Calculated properties

Measurements on C6H10Cl4N4Pt (P-1) at ambient pressure find a volume of 12.77 Å³/atom (293 K, diffraction). At the r²SCAN+D3(BJ) level, triclinic C6H10Cl4N4Pt in P-1 (under 1.5 GPa pressure) shows a volume of 11.3 Å³/atom.

At the hybrid DFT (HSE06) level, monoclinic Rb2HgSe2 in C2/m shows a volume of 40.7 Å³/atom.

At the WC level, triclinic Al4Si2SeS in P1 shows a volume of 22.5 Å³/atom.

According to hybrid DFT (HSE06), tetragonal Na2GaBO4 in I-4 has a volume of 10.7 Å³/atom.